Computed values

When Sn2Zn3Ni3 in Pmm2 (-2% uniaxial strain along [001]) is calculated with MACE-MPA-0 (machine-learned potential), the volume is 14.9 Å3/atom.
When MgCaAsI in Pmm2 is calculated with DFT-PBEsol, the volume is 35.8 Å3/atom.
When GaFe2P in P2_1 is calculated with DFT-PBEsol, the volume is 11.4 Å3/atom.
When TaWTiC3 in C2 is calculated with PET-OMat-S (machine-learned potential), the volume is 10.6 Å3/atom.
We ran SevenNet-l3i5 (machine-learned potential) on SnO2 in Fd-3m and found that its volume is 29.8 Å3/atom. Measurements on SnO2 (P42/mnm) find a volume of 11.92 Å³/atom (diffraction).
When L10 PdFe (no spin) is calculated with DFT (LDA), the volume is 12.0 Å3/atom.
When Ag2KAsO4 in I-42m is calculated with DFT-PBEsol, the volume is 15.0 Å3/atom. As measured, it has a volume of 15.42 Å³/atom (293 K, diffraction).
When Al3Ga5P4As4 in Cm is calculated with DFT-PBEsol, the volume is 21.5 Å3/atom.
We ran AM05 on anatase-type ZrO2 and found that its volume is 14.3 Å3/atom. In the lab, ZrO2 (P21/c) shows a volume of 11.88 Å³/atom (diffraction).
We ran DFT-PBEsol on InMgSe2I in P2/m and found that its volume is 28.3 Å3/atom.
We ran Stillinger-Weber (force field) on Cd3S2Te in P3m1 and found that its volume is 27.6 Å3/atom.
We ran DFT-PBE on TaSbS5 in I4mm and found that its volume is 37.6 Å3/atom.
We ran DFT-PBE on Rb2AuInBr6 in Fm-3m and found that its volume is 34.2 Å3/atom.
We ran SevenNet-l3i5 (machine-learned potential) on InCdAg2 in Pmm2 and found that its volume is 20.2 Å3/atom.
When HfTi2SrO6 in R32 is calculated with DFT (r2SCAN) (remark: doubtful), the volume is 11.7 Å3/atom.
We ran GFN1-xTB (tight binding) on Ti3GeO8 in Cm (+3% biaxial strain in the (100) plane) (remark: doubtful: it relaxed to a cell whose proportions differ from the given one's by over 8%) and found that its volume is 10.6 Å3/atom.
We ran DFT-PBEsol on Cd2PI in R3m (+1% uniaxial strain along [1-100]) and found that its volume is 30.8 Å3/atom.
We ran DFT-PBEsol on AlGaIn2S6 in P-6m2 (at 4 GPa) and found that its volume is 19.8 Å3/atom.
We ran DFT-PBEsol on AlNiRu2 in Fm-3m (at 2 GPa) and found that its volume is 12.5 Å3/atom.
We ran optB88-vdW on K2TeBrF6 in Fm-3m and found that its volume is 23.4 Å3/atom.
When Mg2ZnO3 in P-3m1 (+0.8% uniaxial strain along [0001]) is calculated with PET-OMat-S+D3(BJ) (machine-learned potential), the volume is 9.6 Å3/atom.
When NiMn2S2Se in P3m1 (+2% biaxial strain in the (11-20) plane) is calculated with PET-OMat-S (machine-learned potential), the volume is 16.0 Å3/atom.
When Nb3Zr2C2N3 in Cm (+4.5% uniaxial strain along [100]) is calculated with PET-OMAD-S (machine-learned potential), the volume is 11.5 Å3/atom.
We ran rVV10 on W4SeTe7 in P3m1 and found that its volume is 25.9 Å3/atom.
When Ni8Ge3Si5 in Cm is calculated with DFT-PBEsol, the volume is 12.3 Å3/atom.
We ran vdW-DF-cx on HfSeTe in P2/m (-1.2% uniaxial strain along [100]) and found that its volume is 26.8 Å3/atom.
When ZnLa in Pm-3m is calculated with DFT-PBEsol, the volume is 25.1 Å3/atom. In experiments on ZnLa (Pm-3m), the volume is 26.37 Å³/atom (diffraction).
We ran PET-OMat-S (machine-learned potential) on Bi in P4/nmm (at 3 GPa) and found that its volume is 32.9 Å3/atom. Experiment gives Bi (R-3m) at ambient pressure a volume of 35.38 Å³/atom (diffraction).
We ran PET-OMat-S (machine-learned potential) on Fe2CoPd in P4/mmm and found that its volume is 12.7 Å3/atom.
When B12GeC2 in Cm (-1.2% uniaxial strain along [001]) is calculated with DFT-PBEsol, the volume is 8.0 Å3/atom.
We ran RPBE on Cd4HfCaSb4 in P2/m and found that its volume is 28.9 Å3/atom.
When Ti3SrBa2O9 in P3m1 is calculated with rigid-ion Morse (force field) (remark: doubtful), the volume is 12.6 Å3/atom.